Calculated properties

DFT-PBEsol run on ordered In0.5Ga0.5N (P3m1, trigonal), -1% biaxial strain in the (0001) plane finished: lattice constant a = 3.321 Å, lattice constant c = 5.533 Å, density = 6.681 g/cm³, mean distance to the nearest neighbour = 1.986 Å, shortest distance from Ga to its first shell of neighbours = 1.919 Å, longest distance from Ga to its first shell of neighbours = 2.009 Å
DFT-PBEsol run on orthorhombic niobyl phosphate (Pnma, orthorhombic), -2% uniaxial strain along [100] finished: energy relative to the unstrained cell = 3.390 meV/atom, uniaxial stress, positive in tension = -3.521 GPa
DFT (LDA) run on Ta2NbCN2 (Amm2, orthorhombic) finished: theoretical band gap = 0.00 eV
DFT-PBEsol run on TaSi4C5 (P3m1, trigonal) finished: density of states within about 0.2 eV of the Fermi level = 0.270 states/eV per atom
DFT-r2SCAN run on MgCoAu (Amm2, orthorhombic), at 2.5 GPa finished: net magnetic moment = 0.60 μB per atom
LAK run on Sc2InGa2N5 (R-3m, rhombohedral), on the lattice of Sc2InAl2N5 finished: mean electron effective mass = 0.54 electron masses
DFT-PBE run on manganous iodide, two-dimensional crystal finished: electron affinity = 4.28 eV
PW91 run on gamma-InSe (R3m), +3% uniaxial strain along [0001] finished: theoretical smallest direct gap = 0.482 eV [lab value: unstrained InSe (rhombohedral, R3m): smallest direct gap 1.35 eV]
HSEsol run on BaCaRu2O6 (Imm2, orthorhombic), on the lattice of BaSrRu2O6 finished: theoretical band gap = 0.00 eV
DFT-r2SCAN run on Ba2PbSn3O9 (P4/mmm), +3% uniaxial strain along [100] finished: energy relative to the unstrained cell = 8.403 meV/atom, uniaxial stress, positive in tension = 6.439 GPa
DFT-PBE run on lithium zinc nitride (F-43m, cubic) finished: volume = 10.0 Å³ per atom [lab value: volume 9.67 Å³/atom (diffraction)]
DFT-PBE run on ErZr2V3B5 (P63/mmc, hexagonal) (remark: 4f levels left out) finished: theoretical gap between filled and empty bands at the mesh's k-points, which can be wider than the band gap (0 if under 0.1 eV) = 0.00 eV